Computed values

Q: What does PBEsol give for a neutral Zn-on-Ag antisite defect (ZnAg) in Al₂Zn₃Ag₂ (C2/m) (calculated in a cell of 28 atoms)?
A: The density of states within about 0.4 eV of the Fermi energy is 0.306 states/eV per atom.

Task: estimate the HSE12s result for a neutral Ga-on-Zn antisite defect (GaZn) in Ga₂Zn₂LaCa₂ (R-3m) (calculated in a cell of 28 atoms).
Answer: density of states within about 0.4 eV of the Fermi energy 0.410 states/eV per atom

Task: estimate the r2SCAN result for a neutral Nb-on-Co antisite in NbCo4Ni (F-43m) (24-atom cell).
Answer: density of states within about 0.4 eV of the Fermi energy 0.965 states/eV per atom, spin polarization ratio near the Fermi energy -49.34 %, total spin moment ms of the cell 21.68 Bohr magnetons and largest single-site spin moment (m_max) 1.826 Bohr magnetons

Q: What does r2SCAN give for Hf₁₄SrSi₉ (P1) (distant dopant pair)?
A: The density of states within about 0.4 eV of the Fermi energy is 0.495 states/eV per atom.

Task: estimate the r2SCAN result for the neutral In vacancy (VIn) (4-fold site) in In₄Ag₂PdLa (R-3m) (calculated in a cell of 32 atoms).
Answer: density of states within about 0.4 eV of the Fermi energy 0.428 states/eV per atom

Task: estimate the r2SCAN result for substitutional Pd on the Ni site (PdNi) (6-fold site) in Ni₄YbB (P6/mmm) (1 out of 24) (remark: 4f moments left out).
Answer: density of states within about 0.4 eV of the Fermi energy 0.737 states/eV per atom, total spin moment ms of the cell 0.000 Bohr magnetons and largest single-site spin moment (m_max) 0.001 Bohr magnetons

Task: estimate the HSE06 result for the neutral Pd vacancy (VPd) in PdPt (P-6m2) (calculated in a cell of 36 atoms).
Answer: density of states within about 0.4 eV of the Fermi energy 1.136 states/eV per atom

Task: estimate the HSE06 result for the neutral Ga vacancy (VGa) in Ga₂ScLa (Fm-3m) (calculated in a cell of 32 atoms).
Answer: density of states within about 0.4 eV of the Fermi energy 0.454 states/eV per atom

Q: What does r2SCAN give for U₃As₄ (I-43d)?
A: The density of states within about 0.4 eV of the Fermi energy is 0.986 states/eV per atom, the spin polarization ratio near the Fermi energy is 83.72 % and the largest single-site spin moment (m_max) is 2.026 Bohr magnetons.
Experimentally, it has an ordered moment of 1.85 μB (single crystal, for U, 4 K, magnetisation along the [111] easy axis).

Task: estimate the HSE06 result for the neutral vanadium vacancy (Vac_V) in NbTa₄VC₆ (P-3m1) (calculated in a cell of 48 atoms).
Answer: density of states within about 0.4 eV of the Fermi energy 0.284 states/eV per atom

Task: estimate the HSE06+D3(BJ) result for a neutral Se-on-Te antisite defect (SeTe) (site 1 of 2) in ordered HfS₀.₂₅Se₁.₂₅Te₀.₅ (P3m1) (calculated in a cell of 36 atoms).
Answer: density of states within about 0.4 eV of the Fermi energy 0.095 states/eV per atom

Q: What does PBEsol give for substitutional Si on the C site (SiC) in Rh₂La₃C₂N₃ (I4/mmm) (1 out of 10)?
A: The density of states within about 0.4 eV of the Fermi energy is 0.299 states/eV per atom.

Task: estimate the r2SCAN+SOC result for substitutional Zn on the Al site (ZnAl) in AlCoRuHf (F-43m) (1 out of 8).
Answer: density of states within about 0.4 eV of the Fermi energy 0.326 states/eV per atom

Task: estimate the PBEsol result for substitutional Ti on the Hf site (TiHf) in ordered HfTa₁.₅Nb₁.₅C₄ (C2/m) (1 out of 4).
Answer: density of states within about 0.4 eV of the Fermi energy 0.315 states/eV per atom

Q: What does optB86b-vdW give for InNb₄C₂Se (P-6m2)?
A: The density of states within about 0.4 eV of the Fermi energy is 0.460 states/eV per atom.

Q: What does HSE06 give for a substitutional Co impurity (Co_V) in body-centered cubic V (1 out of 32)?
A: The density of states within about 0.4 eV of the Fermi energy is 1.141 states/eV per atom.